We ran r²SCAN on the (110) surface of CuMoO4 (space group Cmcm) (14.4 Å film) and found that its largest atomic spin magnetic moment is 0.969 Bohr magnetons.

We ran GGA-PBEsol on RhNi3Pd2 (space group P4/mmm) and found that its largest atomic spin magnetic moment is 0.746 Bohr magnetons.

We ran PBEsol+U on RbKTlFeO4 (space group I-4) (remark: not the ground state) and found that its largest atomic spin magnetic moment is 3.672 Bohr magnetons and its mixing energy relative to K2TlFeO4 and Rb2TlFeO4 in the I-4 structure is 9.381 meV atom⁻¹.

When a free-standing 2D crystal of VPt4S3Se7 (space group Cm) (1 layer) is calculated with r²SCAN+D3(BJ), the largest atomic spin magnetic moment is 1.341 Bohr magnetons.

We ran r²SCAN on CsFeF4 (space group P4/nmm) (remark: not the ground state) and found that its largest atomic spin magnetic moment is 4.297 Bohr magnetons.

We ran r²SCAN-L on nickel orthosilicate (space group Fd-3m) and found that its largest atomic spin magnetic moment is 1.614 Bohr magnetons. As measured, Ni2SiO4 (Pnma) has an ordered moment of 2.08 μB (for Ni, the larger of two sites' moments, at 2 K, by neutron diffraction, on a powder).

We ran r²SCAN on Rb2MoOBr5 (space group I4mm) and found that its largest atomic spin magnetic moment is 0.478 Bohr magnetons.

We ran r²SCAN on NdH2O2Cl (space group P21/m) and found that its largest atomic spin magnetic moment is 2.672 Bohr magnetons.

When Se substituting for I in RaBiO2I (space group Cmcm) (1 in 8) is calculated with r²SCAN (remark: doubtful: two programs disagree under PBEsol), the largest atomic spin magnetic moment is 0.800 Bohr magnetons.

We ran r²SCAN on NiBi2O6 (space group P42/mnm) (remark: doubtful) and found that its largest atomic spin magnetic moment is 1.615 Bohr magnetons.

We ran HSE on a (010) slab of LaCu2F6 (space group C2/m) (6.1 Å film) and found that its largest atomic spin magnetic moment is 0.838 Bohr magnetons.

When Cs2MnSnTe4 (space group P-1) is calculated with GGA-PBEsol, the largest atomic spin magnetic moment is 4.236 Bohr magnetons.